Calculated properties

formula	symmetry	system	lab value	method	remark	result
Mo4S5Se2Te	-	two-dimensional structure	-	r²SCAN	-	lattice constant a 3.263 Å; lattice constant b 11.26 Å; height between the outermost atoms 3.671 Å
Cd5HgO6	C2/m	-	-	r²SCAN	-	lattice constant a 5.806 Å; lattice constant b 10.03 Å; lattice constant c 5.804 Å
kesterite Cu2ZnSnSe4	I-4	substitutional Mg impurity at the Sn site, 1 of 5 replaced	-	r²SCAN	-	lattice constant a 5.680 Å; lattice constant c 11.38 Å; mean distance from the doped site to its 4 nearest neighbours 2.556 Å; change in volume per atom -0.661 %
Ni5SnAs2	Immm	-	-	r²SCAN	-	lattice constant a 3.696 Å; lattice constant b 5.200 Å; lattice constant c 11.18 Å; density 8.691 g/cm³; mean distance to the nearest neighbour 2.357 Å; shortest distance between two atoms 2.321 Å
LaTi2O6	I-42m	Sr substituting for La, 1 in 4	-	r²SCAN	-	lattice constant a 5.466 Å; lattice constant c 7.731 Å; mean distance from the doped site to its 12 nearest neighbours 2.796 Å; change in volume per atom 0.424 %
Mn23C6	Fm-3m	substitutional O impurity at the C site, 1 of 6 replaced	-	GGA-PBEsol	doubtful	lattice constant a 10.27 Å; mean distance from the doped site to its 8 nearest neighbours 2.105 Å; change in volume per atom 0.907 %
ordered Mg0.75Zn0.25Se	P-43m	substitutional Sb impurity at the Se site, 1 of 16 replaced	-	r²SCAN	-	lattice constant a 5.915 Å; mean distance from the doped site to its 4 nearest neighbours 2.734 Å; change in volume per atom 1.886 %
Ga7PAs2Sb4	Cm	substitutional S impurity at the As site (site 2 of 2), 1 of 6 replaced	-	r²SCAN	-	lattice constant a 7.261 Å; lattice constant b 4.202 Å; lattice constant c 23.92 Å; mean distance from the doped site to its 4 nearest neighbours 2.541 Å; change in volume per atom 0.352 %
PtPd3Ga4	R3	substitutional In impurity at the Ga site (next to 6 Ga, 6 Pd and 1 Pt), 1 of 16 replaced	-	r²SCAN	-	lattice constant a 6.969 Å; lattice constant c 8.545 Å; mean distance from the doped site to its 13 nearest neighbours 2.880 Å; change in volume per atom 1.368 %
Li2MgCl4	Cmmm	substitutional Ca impurity at the Mg site, 1 of 4 replaced	-	r²SCAN	-	lattice constant a 7.261 Å; lattice constant b 10.40 Å; lattice constant c 3.676 Å; mean distance from the doped site to its 6 nearest neighbours 2.679 Å; change in volume per atom 3.074 %
MgCuHfO4	Imma	-	-	r²SCAN	-	lattice constant a 6.087 Å; lattice constant b 6.348 Å; lattice constant c 8.279 Å; density 6.858 g/cm³; mean distance to the nearest neighbour 2.021 Å; mean distance from Hf to its 6 nearest neighbours 2.077 Å
NbWMoCu	F-43m	-	-	r²SCAN	-	lattice constant a 6.284 Å
Mg4LaY	F-43m	substitutional In impurity at the Mg site, 1 of 32 replaced	-	r²SCAN	-	lattice constant a 8.659 Å; mean distance from the doped site to its 6 nearest neighbours 3.061 Å; change in volume per atom -0.360 %
ZrNiCuZn	F-43m	Mn substituting for Ni, 1 in 8	-	r²SCAN	-	lattice constant a 6.135 Å; mean distance from the doped site to its 8 nearest neighbours 2.727 Å; change in volume per atom 1.193 %
CuP2	P2_1/c	-	a = 5.8, b = 4.806, c = 7.526 Å (X-ray diffraction, on the paper's own axes)	GGA-PBEsol	-	lattice constant a 5.743 Å; lattice constant b 4.765 Å; lattice constant c 7.438 Å
ScNi8Au3	R3m	-	-	r²SCAN	-	lattice constant a 4.773 Å; lattice constant c 23.25 Å
Nb3WSi2C6	P3m1	substitutional Sn impurity at the Si site (site 1 of 2), 1 of 6 replaced	-	r²SCAN	-	lattice constant a 3.269 Å; lattice constant c 16.85 Å; mean distance from the doped site to its 4 nearest neighbours 2.209 Å; change in volume per atom 2.250 %
PbCdSTe	R3m	-	-	r²SCAN	-	lattice constant a 4.245 Å; lattice constant c 20.90 Å; density 7.320 g/cm³; mean distance to the nearest neighbour 2.917 Å; shortest distance between two atoms 2.784 Å
CaGeO3 perovskite	Pnma	substitutional K impurity at the Ca site, K doping level: 12.5%	-	r²SCAN	-	lattice constant a 5.286 Å; lattice constant b 7.476 Å; lattice constant c 5.287 Å; mean distance from the doped site to its 8 nearest neighbours 2.626 Å; change in volume per atom 0.874 %
orthorhombic CaZrO3	Pnma	substitutional Au impurity at the Zr site, 1 of 8 replaced	-	HSE	-	lattice constant a 5.774 Å; lattice constant b 7.956 Å; lattice constant c 5.567 Å; mean distance from the doped site to its 6 nearest neighbours 2.086 Å; change in volume per atom -0.463 %
ilmenite-type ZnSnO3	R-3	Pb substituting for Zn, 1 in 8	-	HSE	-	lattice constant a 5.357 Å; lattice constant c 14.32 Å; mean distance from the doped site to its 6 nearest neighbours 2.432 Å; change in volume per atom 3.892 %
Cd2Zn2Se3Te	C2	substitutional Bi impurity at the Te site, 1 of 4 replaced	-	r²SCAN	-	lattice constant a 13.40 Å; lattice constant b 6.007 Å; lattice constant c 5.999 Å; mean distance from the doped site to its 4 nearest neighbours 2.760 Å; change in volume per atom 0.508 %
MgIn2Se4	P-42m	-	-	r²SCAN	-	lattice constant a 5.820 Å; lattice constant c 5.934 Å
AgCu3Al3	R3m	substitutional Sn impurity at the Al site (next to 3 Ag and 9 Al), Sn doping level: 8.33%	-	r²SCAN	-	lattice constant a 2.778 Å; lattice constant c 45.80 Å; mean distance from the doped site to its 12 nearest neighbours 2.874 Å; change in volume per atom 2.563 %
MgIn2Ga2	P4/mbm	substitutional Tl impurity at the In site, 1 of 12 replaced	-	r²SCAN	-	lattice constant a 7.242 Å; lattice constant c 4.239 Å; mean distance from the doped site to its 6 nearest neighbours 3.142 Å; change in volume per atom 0.737 %
ZnTe	F-43m	-	a = 6.103 Å (cubic), density 5.636 g/cm³ (zincblende)	r²SCAN	-	lattice constant a 6.112 Å; density 5.613 g/cm³; mean distance to the nearest neighbour 2.647 Å; shortest distance between two atoms 2.647 Å
CuSiO3	Pmma	substitutional Al impurity at the Si site, Al doping level: 12.5%	-	r²SCAN+rVV10	not the ground state	lattice constant a 8.437 Å; lattice constant b 2.838 Å; lattice constant c 4.651 Å; mean distance from the doped site to its 4 nearest neighbours 1.762 Å; change in volume per atom -0.600 %
Sc4Zn	I4/mmm	substitutional Li impurity at the Zn site, 1 of 5 replaced	-	r²SCAN	-	lattice constant a 3.286 Å; lattice constant c 21.05 Å; mean distance from the doped site to its 8 nearest neighbours 2.919 Å; change in volume per atom 0.588 %
CuZnAs	F-43m	substitutional Cd impurity at the Zn site, 1 of 8 replaced	-	r²SCAN	-	lattice constant a 5.799 Å; mean distance from the doped site to its 4 nearest neighbours 2.598 Å; change in volume per atom 2.052 %
ordered Mg0.25Zn0.75O	P2_1/m	substitutional F impurity at the O site (next to 3 Mg and 3 Zn), 1 of 16 replaced	-	r²SCAN	-	lattice constant a 5.256 Å; lattice constant b 3.034 Å; lattice constant c 10.05 Å; mean distance from the doped site to its 6 nearest neighbours 2.250 Å; change in volume per atom 2.601 %
Sc2CuSe4	I4_1/amd	substitutional Br impurity at the Se site, 1 of 16 replaced	-	r²SCAN	-	lattice constant a 7.712 Å; lattice constant c 10.93 Å; mean distance from the doped site to its 4 nearest neighbours 2.802 Å; change in volume per atom 0.861 %
InAl7P2As6	R3m	Sn substituting for P (next to 3 Al and 1 In), 1 in 6	-	r²SCAN	-	lattice constant a 4.039 Å; lattice constant c 79.09 Å; mean distance from the doped site to its 4 nearest neighbours 2.656 Å; change in volume per atom 1.605 %